Computed values

According to r2SCAN, the (011) surface of Y3Ni2Ga9 (space group Immm) (no spin) has a surface formation energy of 1.17 J m-2. At the a learned potential (on structures that it relaxed and DFT didn't) level, NiIn2O4 (space group Imma) (ion: Cu, by: interstitial, directions: 1) shows a MLFF-predicted migration energy Em of Cu_i along the easiest route of 0.516 eV. According to r2SCAN, Mg2InSbN4 (space group Pmn21) has an electron effective mass of 0.18 m0. According to r2SCAN, against HSE06's band edges, the Sn_P defect in MgBeSi2P4 (space group I-4) has a donor transition level below the conduction band minimum of 0.97 eV, an acceptor CTL w.r.t. VBM of 1.59 eV, a deepest defect level measured from the nearest band edge of 0.97 eV, a defect emission peak energy of 1.34 eV and a classical energy barrier to non-radiative capture at the defect of 1.76 eV. According to HSE06, YTi7Si8O28 (space group C2) has a maximum atomic magnetic moment μ_max of 0.72 μ_B, a μ0M of 0.02 T and an E(lowest non-FM order) − E(FM) of -3 meV per magnetic atom. According to r2SCAN, the LiBaSb (210) surface (space group Pnma) has a surface formation energy of 0.54 J m-2. According to PBEsol, the Zr4TaAl3 (110) surface (space group I4/mcm) has a surface formation energy of 1.96 J m-2. According to r2SCAN, the ScIr7 (111) surface (space group Fm-3m) has a r2SCAN-calculated adsorption energy E_ads for H2O of -1.00 eV, a r2SCAN-calculated adsorption energy E_ads for NH3 of -1.23 eV and a H2O adsorption energy minus NH3 adsorption energy with the r2SCAN meta-GGA functional of 0.232 eV. At the r2SCAN level, CoRu5Al6 (space group Cmmm) shows a volume of 13.0 Å³ per atom. At the r2SCAN level, PbZr4S8 (space group R-3m) shows a ΔEf of -1.64 eV/atom. According to r2SCAN, TiWB (space group Cmcm) has a r2SCAN-calculated adsorption energy E_ads for H2O of -0.90 eV, a r2SCAN-calculated adsorption energy E_ads for NH3 of -1.19 eV and a H2O adsorption energy minus NH3 adsorption energy with the r2SCAN meta-GGA functional of 0.296 eV. According to HSEsol, Al32Si16Te15Se (space group P-4) has a ΔEf of -0.20 eV/atom. According to band alignment in G0W0 (on r2SCAN's bands), the (110) surface of MgGeAs2 (space group I-42d) has an E_vac − E_VBM at the G0W0 level of 5.82 eV and a G0W0 electron affinity of the most stable surface of 4.23 eV. At the r2SCAN+rVV10 level, TlHoTe2 (space group R-3m) shows an incompressibility of 37 GPa. According to PBEsol, the BaRh2Sn2 (105) surface (space group I4/mmm) has a work function Φ of 3.37 eV. At the r2SCAN level, SrPt2Zn4 (space group P4_2/mnm) shows a crystallographic density Dx of 9.91 g/cm3, a signed distance to the hull of all other phases (positive above) of -18 meV per atom, a cohesive energy of 3.35 eV/atom and an electronic density of states at the Fermi level N(EF) of 0.26 per eV per atom. At the r2SCAN level, Sr2Nb16PO28 (space group Pm) (non-spin-polarized) shows a volume of 12.4 Å³ per atom. In the lab, Ba2NiWO6 (Fm-3m) shows an ordered moment of 2.3 μB (perovskite, for Ni, neutron diffraction). At the HSE06 level, double perovskite barium nickel tungstate shows a maximum atomic magnetic moment μ_max of 1.75 μ_B, a μ0M of 0.00 T and an E(lowest non-FM order) − E(FM) of -10 meV per magnetic atom. According to r2SCAN0, Ba24Sr7YbO32 (space group R3m) has a calculated Eg of 2.16 eV. As measured, Ba2V3O9 (P21) has a volume of 14.70 Å³/atom (diffraction). At the r2SCAN+U level, Ba2V3O9 (space group Cc) shows a volume of 14.4 Å³ per atom. At the the study of adsorption in HSE06+D4 (starting from r2SCAN+rVV10's structures) level, the Ag2HgGeTeSe3 (010) surface (space group Cm) shows an O adsorption energy (HSE06+D4) of 1.42 eV, a S adsorption energy (HSE06+D4) of 0.44 eV and a difference in adsorption energies ΔE_ads(O) − ΔE_ads(S) from D4-corrected HSE06 of 0.986 eV. At the r2SCAN level, Sc3RuSi3 (space group Pnma) shows a volume of 17.1 Å³ per atom. At the r2SCAN+rVV10 level, the Ca4DyO(BO3)3 (010) surface (space group Cm) (remark: from the mean of two faces 0.7 eV apart; a learned potential puts a cut that couldn't be used 0.32 J/m² lower; 4f levels left out) shows an electron affinity (semilocal DFT) of 1.10 eV and an ionization energy (IE) calculated with a semilocal XC functional of 6.20 eV. Experimentally, MgTiO3 (R-3) has a density of 4 g/cm³. At the PBEsol level, geikielite (magnesium titanate) (space group R-3) shows a crystallographic density Dx of 3.91 g/cm3 and a signed distance to the hull of all other phases (positive above) of -20 meV per atom. According to r2SCAN, Sr2ZnAsN (space group P2_1/m) has an incompressibility of 56 GPa. At the r2SCAN level, NiRh3B3 (space group R-3) shows a volume of 10.3 Å³ per atom. At the r2SCAN level, orthorhombic MnNiGe (space group Pnma) shows a maximum atomic magnetic moment μ_max of 3.53 μ_B, a μ0M of 0.98 T, an absolute DOS spin polarization at EF of 3 % and an E(lowest non-FM order) − E(FM) of 6 meV per magnetic atom. At the HSE06 level, β-silver gallium oxide shows a ΔEf of -1.24 eV/atom. At the r2SCAN+U level, Zn7Mo6O24 (space group P-1) shows a crystallographic density Dx of 4.61 g/cm3 and a signed distance to the hull of all other phases (positive above) of 65 meV per atom. According to r2SCAN, Mg8Sn (space group Cmcm) has a crystallographic density Dx of 2.56 g/cm3, a signed distance to the hull of all other phases (positive above) of 50 meV per atom, a cohesive energy of 1.92 eV/atom and an electronic density of states at the Fermi level N(EF) of 0.39 per eV per atom. At the PBEsol level, ZrNbSb (space group I4/mmm) shows a shear modulus G of 42 GPa and an E of 114 GPa. Experimentally, Ba3CaRu2O9 (P63/mmc) has a volume of 14.64 Å³/atom (diffraction). At the r2SCAN level, Ba3CaRu2O9 (space group P63/mmc) shows a volume of 14.7 Å³ per atom.